When IrCo₅Ni (space group #65) ((100) plane strained biaxially by +3%) is calculated with r2SCAN, the net magnetic moment is 1.5 μB/atom. We ran r2SCAN on Mn4Ru2Pd2CoNi3 (space group I4mm) and found that its net magnetic moment is 1.8 μB/atom. When RuCo3Ge3Si (space group R3) is calculated with MGGAC, the net magnetic moment is 0.4 μB/atom. We ran HSE06 on MnFe₄Co₂Pt (space group #139) (lattice fixed to that of MnFe₄Co₂Ni) and found that its net magnetic moment is 2.5 μB/atom. We ran PBEsol on Ti₂FeIr₂CuGa₂ (space group #115) ((001) plane strained biaxially by -1.5%) and found that its net magnetic moment is 0.0 μB/atom. We ran r2SCAN on LaErAg₂Si₂ (space group #164) and found that its net magnetic moment is 0.5 μB/atom. When CaSc₂FeSe₆ (space group #148) is calculated with mTASK, the net magnetic moment is 0.5 μB/atom. We ran PBEsol on Ni₅Ag₃ (space group #65) and found that its net magnetic moment is 0.3 μB/atom. We ran PBEsol on Mn4FePtPd4 (space group P4mm) (on the lattice of Mn4FePtNi4) and found that its net magnetic moment is 1.6 μB/atom. When TiTaV2O6 (space group R3) is calculated with r2SCAN, the net magnetic moment is 0.5 μB/atom. We ran PBEsol on Co₄Pd (space group #139) ((100) plane strained biaxially by +0.75%) and found that its net magnetic moment is 1.4 μB/atom. We ran PBEsol+SOC on Ca₂CuAgCoO₂S₂ (space group #119) and found that its net magnetic moment is 0.2 μB/atom. When FeNi₅As (space group #123) (at 7.5 GPa) is calculated with HSE06, the net magnetic moment is 0.7 μB/atom. When CaCoO₂ (space group #123) (at 4 GPa) is calculated with AM05, the net magnetic moment is 0.5 μB/atom. When DyZnSi (space group #187) is calculated with HISS, the net magnetic moment is 1.7 μB/atom. We ran rVV10 on Mo₄ReS₉Te (space group #8) ((001) plane strained biaxially by -2.4%) and found that its net magnetic moment is 0.0 μB/atom. When AmBi (space group R-3m) is calculated with PBEsol+SOC, the net magnetic moment is 0.0 μB/atom. We ran r2SCAN on MnSn₂ (space group #140) and found that its net magnetic moment is 1.2 μB/atom. When gupeiite (Fe₃Si) (collinear AFM, moments changing sign from one (110) plane to the next) is calculated with rev-vdW-DF2, the net magnetic moment is 0.0 μB/atom. When Fe3Si (D0_3, Fm-3m) is measured, the saturation moment per atom is 1.15 μB (polycrystal, 300 K, MPMS magnetometry). When IrRhNiAg (space group #35) is calculated with BLYP, the net magnetic moment is 0.3 μB/atom. When Ti₂MnSe₃S₃ (space group #8) is calculated with HSE06, the net magnetic moment is 0.3 μB/atom. When MnCu₅Sb (space group #123) is calculated with PBEsol, the net magnetic moment is 0.6 μB/atom. We ran PBEsol on UCu2Si2 (space group P4/nmm) (+1% biaxial strain in the (100) plane) and found that its net magnetic moment is 0.4 μB/atom. As measured, UCu2Si2 (I4/mmm) has a net moment of 0.35 μB/atom (at 2 K, by magnetisation measurements, on a single crystal). When B20 MnSi is calculated with r2SCAN, the net magnetic moment is 1.0 μB/atom. Experiment gives MnSi (P213) a saturation moment per atom of 0.2 μB (cubic B20, single crystal, SQUID magnetometry).